Calculated properties

compound  symmetry  system  theory  result  measured
Ge4 S1 Se2 Te1  -  2D form  DFT-PBEsol  length of lattice vector a 3.961 Å; lattice parameter b 8.238 Å; z_max − z_min of the atomic positions 2.905 Å  -
argutite (GeO2)  -  Pt_Ge, 1 in 8  DFT-r2SCAN  length of lattice vector a 4.432 Å; c-axis lattice parameter 2.908 Å; mean distance between the dopant and its 6 nearest neighbours 1.978 Å; per-atom volume change ΔV/V0 2.278 %  -
Cu1 Na5 O2 Te1  P4/mmm  -  DFT-r2SCAN  length of lattice vector a 4.699 Å; c-axis lattice parameter 8.320 Å  -
F1 La4 P3  Cmmm  -  DFT-r2SCAN  length of lattice vector a 8.370 Å; lattice parameter b 11.76 Å; c-axis lattice parameter 4.200 Å  -
Ag4 Al3  I4mm  -  DFT-r2SCAN  length of lattice vector a 2.853 Å; c-axis lattice parameter 28.61 Å  -
Nb3 Se5  P1  -  DFT-r2SCAN  length of lattice vector a 6.089 Å; lattice parameter b 7.471 Å; c-axis lattice parameter 8.282 Å  -
hexagonal PdTe  -  Se_Pd, 1 in 16  DFT-r2SCAN  length of lattice vector a 4.207 Å; c-axis lattice parameter 5.767 Å; mean distance between the dopant and its 8 nearest neighbours 2.945 Å; per-atom volume change ΔV/V0 1.725 %  -
Cl4 F2 Pd1 Rb2  C2/m  -  DFT-r2SCAN  length of lattice vector a 11.81 Å; lattice parameter b 6.801 Å; c-axis lattice parameter 6.929 Å  -
spinel ZnGa2O4  Fd-3m  C_Zn, 1 in 4  DFT-r2SCAN  length of lattice vector a 8.389 Å; mean distance between the dopant and its 4 nearest neighbours 1.986 Å; per-atom volume change ΔV/V0 2.059 %  -
Ba3 C3 Ir1 N3  P63/m  -  DFT-r2SCAN  length of lattice vector a 9.267 Å; c-axis lattice parameter 5.793 Å  a = 9.228, c = 5.788 Å (293 K, neutron powder diffraction)
Br2 I2 Pt1  Cmmm  -  HSE06+D3  length of lattice vector a 8.330 Å; lattice parameter b 9.216 Å; c-axis lattice parameter 3.959 Å  -
As1 In2 Sb1  C2/m  -  DFT-r2SCAN  length of lattice vector a 13.90 Å; lattice parameter b 4.107 Å; c-axis lattice parameter 7.321 Å; crystal density 6.907 g/cm³; avg. NN distance rNN 2.875 Å; conventional unit cell angle β 101.3 degrees  -
Au4 Ba1 Sr1  -  (100) slab, about 7 Å thick ({11-20} on the underlying hexagonal axes)  DFT-PBEsol  length of lattice vector a 7.968 Å; lattice parameter b 8.264 Å; avg. NN distance rNN 2.900 Å; z_max − z_min of the atomic positions 4.767 Å  -
Pb1 S2 Sn1  C2/m  -  DFT-r2SCAN  length of lattice vector a 7.218 Å; lattice parameter b 4.167 Å; c-axis lattice parameter 27.34 Å  -
C3 Ga2 Hf5  P-1  -  DFT-PBEsol  length of lattice vector a 3.262 Å; lattice parameter b 3.262 Å; c-axis lattice parameter 16.61 Å  -
Ge5 Si2 Sn1  Amm2  -  DFT-r2SCAN  length of lattice vector a 4.039 Å; lattice parameter b 8.120 Å; c-axis lattice parameter 11.46 Å  -
BaZrPd2Sb2  P-3m1  -  DFT-r2SCAN  length of lattice vector a 4.581 Å; c-axis lattice parameter 8.236 Å; crystal density 7.598 g/cm³; avg. NN distance rNN 2.884 Å; minimum interatomic distance 2.728 Å  -
Be1 La3 Lu1 S7  P63  Sb_S (site 1 of 3), 1 in 14  DFT-r2SCAN  length of lattice vector a 10.34 Å; c-axis lattice parameter 6.352 Å; avg. dopant–NN distance 2.375 Å; per-atom volume change ΔV/V0 3.575 %  -
A15 V3Ge  Pm-3n  As_V, 1 in 24  DFT-r2SCAN  length of lattice vector a 4.747 Å; mean distance between the dopant and its 14 nearest neighbours 2.812 Å; per-atom volume change ΔV/V0 0.673 %  -
Ra2SrPtO6  Fm-3m  -  DFT-r2SCAN  length of lattice vector a 8.653 Å  -
tetragonal AgGaS2  -  In_Ga, 1 in 8  DFT-r2SCAN  length of lattice vector a 5.772 Å; c-axis lattice parameter 10.51 Å; mean distance between the dopant and its 4 nearest neighbours 2.464 Å; per-atom volume change ΔV/V0 1.709 %  -
t-HfO2  -  Er_Hf, 1 in 8  DFT-PBEsol  length of lattice vector a 3.587 Å; c-axis lattice parameter 5.151 Å; mean distance between the dopant and its 4 nearest neighbours 2.219 Å; per-atom volume change ΔV/V0 0.797 %  -
Nb2 Se1  C2/m  -  DFT-r2SCAN  length of lattice vector a 14.05 Å; lattice parameter b 3.437 Å; c-axis lattice parameter 9.338 Å; crystal density 7.806 g/cm³; avg. NN distance rNN 2.675 Å; conventional unit cell angle β 92.43 degrees  a = 13.992, b = 3.422, c = 9.283 Å (crystal structure determination, on the paper's own axes)
L12-ordered Au3Cu  -  Hg_Au, 16.7% Hg  DFT-r2SCAN  length of lattice vector a 4.045 Å; mean distance between the dopant and its 12 nearest neighbours 2.861 Å; per-atom volume change ΔV/V0 2.556 %  -
SrCaGe  P4/nmm  Y substituting for Ca, 1 in 8  DFT-r2SCAN  length of lattice vector a 4.945 Å; c-axis lattice parameter 7.755 Å; mean distance between the dopant and its 4 nearest neighbours 2.953 Å; per-atom volume change ΔV/V0 0.031 %  -
Ga1 In1 N2  Cm  Ge_In (site 2 of 4), 1 in 8  DFT-r2SCAN  length of lattice vector a 22.50 Å; lattice parameter b 3.338 Å; c-axis lattice parameter 5.835 Å; mean distance between the dopant and its 4 nearest neighbours 1.928 Å; per-atom volume change ΔV/V0 -1.109 %  -
NbPt4Pd2  -  (110) film, about 11 Å thick (on the ordered crystal's own axes)  DFT-PBEsol  length of lattice vector a 4.802 Å; lattice parameter b 6.222 Å; avg. NN distance rNN 2.660 Å; z_max − z_min of the atomic positions 9.783 Å  -
Fe1 O3 Sr2  Immm  -  DFT-r2SCAN  length of lattice vector a 3.555 Å; lattice parameter b 3.924 Å; c-axis lattice parameter 12.92 Å; crystal density 5.143 g/cm³; avg. NN distance rNN 2.166 Å; average distance from Fe to its 4 nearest neighbors 1.993 Å  -
Be1 Cd1 O2  I-42d  N_O, 3.12% N  DFT-HSE06  length of lattice vector a 4.622 Å; c-axis lattice parameter 7.785 Å; mean distance between the dopant and its 2 nearest neighbours 1.719 Å; per-atom volume change ΔV/V0 0.400 %  -
Ti5WZn2  I4/mmm  -  DFT-r2SCAN  length of lattice vector a 4.496 Å; c-axis lattice parameter 12.64 Å  -
Cd4 Ge1 O16 Sn5  P-1  -  DFT-HSE06  length of lattice vector a 6.287 Å; lattice parameter b 6.371 Å; c-axis lattice parameter 9.394 Å  -
Al1 Fe2 Mn1  I4/mmm  Ge_Al, 1 in 8  DFT-PBEsol  length of lattice vector a 3.955 Å; c-axis lattice parameter 5.613 Å; mean distance between the dopant and its 8 nearest neighbours 2.407 Å; per-atom volume change ΔV/V0 0.191 %  -